Cu2NiAg (Cm, #8) / EAM (force field) / lowest zone-center optical phonon frequency (negative if imaginary) 64.46 1/cm
zinc-blende ZnS (F-43m), -1% biaxial strain in the (001) plane / Stillinger-Weber (force field) / lowest zone-center optical phonon frequency (negative if imaginary) 474.8 1/cm
LaY4N5 (R-3m), +2% biaxial strain in the (0001) plane, other dimensions held / PET-MAD-S 1.6 (machine-learned potential) / lowest zone-center optical phonon frequency (negative if imaginary) 67.53 1/cm
InNa2ClBr2 (P3m1, #156) / PET-MAD-S 1.6 (machine-learned potential) / lowest zone-center optical phonon frequency (negative if imaginary) 37.19 1/cm
Ba2TiMnO6 (P4/mmm) / PET-OMat-S (machine-learned potential) (remark: not the ground state) / lowest zone-center optical phonon frequency (negative if imaginary) -237.8 1/cm
Mg2Ca2Li2O5 (P-3m1, #164), on the lattice of Li2Sr2Mg2O5 / PBE / lowest zone-center optical phonon frequency (negative if imaginary) 97.89 1/cm / ε∞ (isotropic average) 3.530
Ir2Si (P63/mmc, #194), at 10 GPa / MACE-MPA-0 (machine-learned potential) / lowest zone-center optical phonon frequency (negative if imaginary) -177.7 1/cm
AlAgTi2 (P4/mmm, #123) / PET-OMat-S (machine-learned potential) / lowest zone-center optical phonon frequency (negative if imaginary) 109.5 1/cm
wurtzite BeTe (P63mc), -3.6% biaxial strain in the (0001) plane / LDA / lowest zone-center optical phonon frequency (negative if imaginary) 66.18 1/cm / ε∞ (isotropic average) 7.748; vs experimental value: unstrained BeTe (F-43m): electronic permittivity = 6.9
ScBi2FeO6 (R3), +1.5% biaxial strain in the (0001) plane / PBEsol (remark: not the ground state) / lowest zone-center optical phonon frequency (negative if imaginary) 76.87 1/cm
Al2SbAs (P3m1) / PBE+D3(BJ) / lowest zone-center optical phonon frequency (negative if imaginary) 51.82 1/cm
ordered Mg0.5Cd0.5S (P3m1, #156), -3% uniaxial strain along [11-20], other dimensions held / PBEsol / lowest zone-center optical phonon frequency (negative if imaginary) 53.12 1/cm / ε∞ (isotropic average) 5.028 / static refractive index n(0) averaged over directions 2.242
dicopper oxide (Pn-3m, #224), +3% uniaxial strain along [111] / PBEsol / lowest zone-center optical phonon frequency (negative if imaginary) 60.76 1/cm
ThTc2Si2 (I4/mmm), -0.8% biaxial strain in the (001) plane / SevenNet-l3i5 (machine-learned potential) / lowest zone-center optical phonon frequency (negative if imaginary) 57.92 1/cm
Ag6CSe (P-6m2) / PET-MAD-S 1.6 (machine-learned potential) / lowest zone-center optical phonon frequency (negative if imaginary) -198.8 1/cm
HgZnSTe (P3m1) / SevenNet-0 (machine-learned potential) / lowest zone-center optical phonon frequency (negative if imaginary) 44.78 1/cm